Calculated properties

Formula  Symmetry  System  experimental value  Functional  Remark  Result
ordered PtIn₁.₅Ga₀.₅  P-4m2  -  -  GGA-PBE  -  density of states within about 0.2 eV of the Fermi level 0.410 states/eV per atom
CrWAs₂Cl₂  P-6m2  -  -  PBE+D3(BJ)  -  density of states within about 0.2 eV of the Fermi level 0.730 states/eV per atom; spin polarisation near the Fermi level 10.14 %; largest spin moment on one atom 0.469 μB
Ru₉Mo  P-6m2  biaxially strained by -1.5% in the (0001) plane, cell otherwise fixed  -  GGA-PBE  -  density of states within about 0.2 eV of the Fermi level 0.831 states/eV per atom
HfC (hafnium carbide)  Fm-3m  in the unit cell of TaC  unstrained HfC (B1 NaCl, Fm-3m): C12 114 GPa (298 K), C44 180 GPa (298 K); unstrained HfC (Fm-3m): shear modulus 179 GPa (ceramic, 298 K, self-bonded sintered compact), C11 500 GPa; unstrained HfC (rock salt, Fm-3m): Young's modulus 424 GPa  optB88-vdW  -  density of states within about 0.2 eV of the Fermi level 0.132 states/eV per atom; shear modulus (Hill average) 242.7 GPa; Young's modulus (Hill average) 598.4 GPa; elastic constant C11 806.1 GPa; elastic constant C12 156.3 GPa; elastic constant C44 199.4 GPa
PdMgF₄  Cmmm  (010) plane strained biaxially by +1%  -  GGA-PBE  -  density of states within about 0.2 eV of the Fermi level 0.891 states/eV per atom; energy relative to the unstrained cell 1.228 meV/atom; mean in-plane stress, positive in tension 1.704 GPa
ZrScC₂  R-3m  in the unit cell of ScTiC₂  -  GGA-PBEsol  -  density of states within about 0.2 eV of the Fermi level 0.387 states/eV per atom; mean Fermi velocity 6.577 10⁵ m/s
CoMnNa₂As₂  P-4m2  (110) plane strained biaxially by -1.6%  -  GGA-PBEsol  doubtful  density of states within about 0.2 eV of the Fermi level 0.665 states/eV per atom; spin polarisation near the Fermi level -12.50 %; largest spin moment on one atom 2.227 μB; energy relative to the unstrained cell 3.277 meV/atom; mean in-plane stress, positive in tension -1.866 GPa
orthorhombic nickel monosilicide  Pnma  -  -  WC  -  density of states within about 0.2 eV of the Fermi level 0.259 states/eV per atom
Ti₂LaRbS₆  P4/mmm  -  -  SCAN  -  density of states within about 0.2 eV of the Fermi level 0.127 states/eV per atom
NbTaHfC₃  P3m1  uniaxially strained by -2% along [0001]  -  rev-vdW-DF2  -  density of states within about 0.2 eV of the Fermi level 0.257 states/eV per atom; energy relative to the unstrained cell 6.798 meV/atom; uniaxial stress, positive in tension -9.523 GPa
Rh₂YSi₂  I4/mmm  -  -  GGA-PBE  -  density of states within about 0.2 eV of the Fermi level 0.462 states/eV per atom
NiMoSi₂  P2₁  -  -  GGA-PBEsol  -  density of states within about 0.2 eV of the Fermi level 0.397 states/eV per atom